{"compound": "Ti2RuMo", "space_group": "P4/mmm", "method": "PBE", "D(E) averaged from about 0.2 eV below to about 0.2 eV above EF [states/eV per atom]": 0.830, "Fermi-surface average of vF [10⁵ m/s]": 4.674}
{"compound": "AuCu3-type ScIn₃", "space_group": "Pm3̄m", "method": "rSCAN", "D(E) averaged from about 0.2 eV below to about 0.2 eV above EF [states/eV per atom]": 0.457}
{"compound": "LaIrSi3", "space_group": "I4mm", "method": "LDA", "D(E) averaged from about 0.2 eV below to about 0.2 eV above EF [states/eV per atom]": 0.324}
{"compound": "tr3-calcium disilicide", "method": "vdW-DF-C09", "D(E) averaged from about 0.2 eV below to about 0.2 eV above EF [states/eV per atom]": 0.232, "Fermi-surface average of vF [10⁵ m/s]": 4.160}
{"compound": "hafnium tantalum carbide (Hf₂TaC₃)", "space_group": "P3̄m1", "method": "optB86b-vdW", "D(E) averaged from about 0.2 eV below to about 0.2 eV above EF [states/eV per atom]": 0.232}
{"compound": "rock-salt niobium monocarbide", "system": "at 7.5 GPa", "method": "r2SCAN", "D(E) averaged from about 0.2 eV below to about 0.2 eV above EF [states/eV per atom]": 0.337, "Fermi-surface average of vF [10⁵ m/s]": 8.758}
{"compound": "TiOs intermetallic", "space_group": "Pm3̄m", "system": "on the lattice of HfOs", "method": "revTPSS", "D(E) averaged from about 0.2 eV below to about 0.2 eV above EF [states/eV per atom]": 0.185, "Fermi-surface average of vF [10⁵ m/s]": 6.334}
{"compound": "Cr3Si-type V₃Pt", "method": "LAK", "D(E) averaged from about 0.2 eV below to about 0.2 eV above EF [states/eV per atom]": 1.303}
{"compound": "CsCl-type YCu", "method": "LDA", "D(E) averaged from about 0.2 eV below to about 0.2 eV above EF [states/eV per atom]": 0.575, "Fermi-surface average of vF [10⁵ m/s]": 5.910}
{"compound": "B2 MgY", "space_group": "Pm3̄m", "method": "AM05", "D(E) averaged from about 0.2 eV below to about 0.2 eV above EF [states/eV per atom]": 1.264, "Fermi-surface average of vF [10⁵ m/s]": 3.060, "Drude plasma energy ħω_p averaged over directions [eV]": 3.847, "orientation-averaged ρλ product [10⁻¹⁶ Ω m²]": 11.14}
{"compound": "fluorite-type AuIn₂", "method": "PBE", "D(E) averaged from about 0.2 eV below to about 0.2 eV above EF [states/eV per atom]": 0.349, "Fermi-surface average of vF [10⁵ m/s]": 11.33}
{"compound": "L12 scandium trialuminide", "method": "PBE", "D(E) averaged from about 0.2 eV below to about 0.2 eV above EF [states/eV per atom]": 0.315, "Fermi-surface average of vF [10⁵ m/s]": 7.555}
{"compound": "hcp rhenium", "space_group": "P6₃/mmc", "system": "at 5 GPa", "method": "PBEsol", "D(E) averaged from about 0.2 eV below to about 0.2 eV above EF [states/eV per atom]": 0.777, "Drude plasma energy ħω_p averaged over directions [eV]": 7.852, "unscreened plasma energy in the basal plane [eV]": 7.229, "c-axis Drude plasma frequency [eV]": 8.970, "orientation-averaged ρλ product [10⁻¹⁶ Ω m²]": 5.747, "in-plane ρ0 × λ (⊥ c) [10⁻¹⁶ Ω m²]": 6.742}
{"compound": "hcp Mg", "space_group": "P63/mmc", "system": "at 2 GPa", "method": "LAK", "remark": "doubtful", "D(E) averaged from about 0.2 eV below to about 0.2 eV above EF [states/eV per atom]": 0.304}
{"compound": "titanium aluminide (TiAl)", "space_group": "P3̄m1", "method": "PBEsol", "D(E) averaged from about 0.2 eV below to about 0.2 eV above EF [states/eV per atom]": 0.756, "Fermi-surface average of vF [10⁵ m/s]": 3.698}
{"compound": "ruthenium cobalt silicide (RuCoSi₂)", "space_group": "P4/mmm", "method": "PBEsol", "D(E) averaged from about 0.2 eV below to about 0.2 eV above EF [states/eV per atom]": 0.457, "Fermi-surface average of vF [10⁵ m/s]": 3.869, "arithmetic mean of the Voigt and Reuss shear moduli [GPa]": 89.83, "Young's modulus E in the Hill approximation [GPa]": 241.2, "stiffness matrix element C11 [GPa]": 392.7, "stiffness matrix element C12 [GPa]": 203.7}
{"compound": "tin germanide (SnGe)", "space_group": "F4̄3m", "system": "+1.6% biaxial strain in the (001) plane", "method": "PBE", "D(E) averaged from about 0.2 eV below to about 0.2 eV above EF [states/eV per atom]": 0.067, "strain energy [meV per atom]": 3.484, "mean in-plane stress σ∥ (positive = tensile) [GPa]": 1.147}
{"compound": "L12 ScGa₃", "space_group": "Pm3̄m", "method": "PBE", "D(E) averaged from about 0.2 eV below to about 0.2 eV above EF [states/eV per atom]": 0.437}
{"compound": "fluorite-type PtSn2", "space_group": "Fm-3m", "system": "-1.5% uniaxial strain along [111]", "method": "LDA", "D(E) averaged from about 0.2 eV below to about 0.2 eV above EF [states/eV per atom]": 0.355, "Fermi-surface average of vF [10⁵ m/s]": 8.683}
{"compound": "antiperovskite Sc₃InB", "space_group": "Pm3̄m", "method": "LDA", "D(E) averaged from about 0.2 eV below to about 0.2 eV above EF [states/eV per atom]": 0.977}
{"compound": "cubic zirconium carbide", "system": "+2.25% biaxial strain in the (001) plane", "method": "r2SCAN", "D(E) averaged from about 0.2 eV below to about 0.2 eV above EF [states/eV per atom]": 0.132, "Drude plasma energy ħω_p averaged over directions [eV]": 3.211, "unscreened plasma energy in the basal plane [eV]": 3.226, "c-axis Drude plasma frequency [eV]": 3.182, "orientation-averaged ρλ product [10⁻¹⁶ Ω m²]": 32.95, "in-plane ρ0 × λ (⊥ c) [10⁻¹⁶ Ω m²]": 32.40}
{"compound": "alpha-Sn", "space_group": "Fd-3m", "method": "PW91+SOC", "D(E) averaged from about 0.2 eV below to about 0.2 eV above EF [states/eV per atom]": 0.069}
{"compound": "MoAlB MAB phase", "method": "PBEsol", "D(E) averaged from about 0.2 eV below to about 0.2 eV above EF [states/eV per atom]": 0.234, "arithmetic mean of the Voigt and Reuss shear moduli [GPa]": 150.2, "Young's modulus E in the Hill approximation [GPa]": 367.3, "isotropic Poisson ratio (VRH)": 0.223, "polycrystalline P-wave velocity [km s⁻¹]": 8.082, "transverse acoustic velocity vT in polycrystalline form [km s⁻¹]": 4.826, "experimental value": "shear modulus 151.2 GPa (layered orthorhombic MoAlB, ceramic, 300 K, resonant ultrasound spectroscopy), Young's modulus 372.9 GPa (layered orthorhombic MoAlB, ceramic, 300 K, resonant ultrasound spectroscopy)"}
{"compound": "purple plague (AuAl₂)", "method": "WC", "D(E) averaged from about 0.2 eV below to about 0.2 eV above EF [states/eV per atom]": 0.303, "Fermi-surface average of vF [10⁵ m/s]": 10.94}